Simulation summary

[r²SCAN] orthorhombic In1 O4 W1 (space group No. 65), -2% strain applied along the [010] axis: energy relative to the unstrained structure = 4.503 meV per atom, longitudinal stress in uniaxial tension (+) or compression (−) = -5.694 GPa
[HSE06] monoclinic Cu2SiS3 (space group No. 9), pressure: 10 GPa: longest S–neighbour distance in the first coordination sphere = 2.257 Å, ΔV/V_0 = -9.447 %
[HSEsol] tetragonal NiO (nickel(II) oxide) (space group No. 139), magnetic configuration: parallel: magnetic moment per atom = 1.00 μB/atom
[PBE0] alpha-boron trioxide, initialized in the P3121 phase: theoretical lowest direct bandgap = 9.469 eV
[HSE06] tetragonal Ca1 O4 Si4 (space group No. 141) (remark: doubtful: two programs disagree under PBEsol): formation energy = -1.21 eV/atom
[HSE06] monoclinic AlAsO4 (aluminium arsenate) (space group No. 4): D_calc = 2.959 g/cc, mean nearest-neighbour distance = 1.672 Å; vs measured: AlAsO4 (P3121): density = 3.25 g/cm³
[PET-OMat-S (machine-learned potential)] FeGa5 (space group I4/mcm) (remark: without LO-TO splitting): highest-frequency Γ mode without LO–TO splitting = 330 cm^-1
[r²SCAN] rhombohedral La4 Zn3 (space group No. 148): average DOS within approximately ±0.4 eV of the Fermi level = 1.064 states/eV per atom, Hill-averaged shear modulus G_H = 14.16 GPa, VRH-averaged elastic modulus E = 38.31 GPa, C11 = 66.78 GPa, C12 = 32.64 GPa, C13 = 30.01 GPa
[SOGGA] tetragonal Co1 Ni3 Ru6 (space group No. 99), under biaxial strain of -3.6% in the (001) plane, other dimensions fixed: average DOS within approximately ±0.2 eV of the Fermi level = 1.233 states/eV per atom, spin polarization P close to the Fermi level = -3.13 %
[PBEsol] trigonal Ga1 N6 Sc4 Y1 (space group No. 156): bulk modulus B = 204 GPa
[r²SCAN] Zn4NiCuGa2 (space group P4/mmm): lattice parameter a = 4.682 Å, c = 5.071 Å, D_calc = 7.817 g/cc, mean nearest-neighbour distance = 2.525 Å
[HSE06] cubic Cl6 Cs1 P1 (space group No. 216): bulk modulus B = 5 GPa
[rev-vdW-DF2] monoclinic Cr1 O12 W3 (space group No. 8), pressure: 20 GPa: theoretical lowest direct bandgap = 1.051 eV
[r²SCAN+D3(BJ)] cubic C4H6AuF6N2P (space group No. 205), -2% strain applied along the [110] axis: longitudinal stress in uniaxial tension (+) or compression (−) = -0.375 GPa
[r²SCAN] orthorhombic Si2 W3 Zr1 (space group No. 42), in the unit cell of ZrTa3Si2: average DOS within approximately ±0.2 eV of the Fermi level = 0.767 states/eV per atom
[PET-OMAD-S (machine-learned potential)] orthorhombic Li3PO4 (trilithium phosphate) (space group No. 62), (010) plane strained biaxially by +3%: V/N = 10.2 Å³/atom; vs measured: unstrained Li3PO4 (Pnma): volume = 9.93 Å³/atom (diffraction)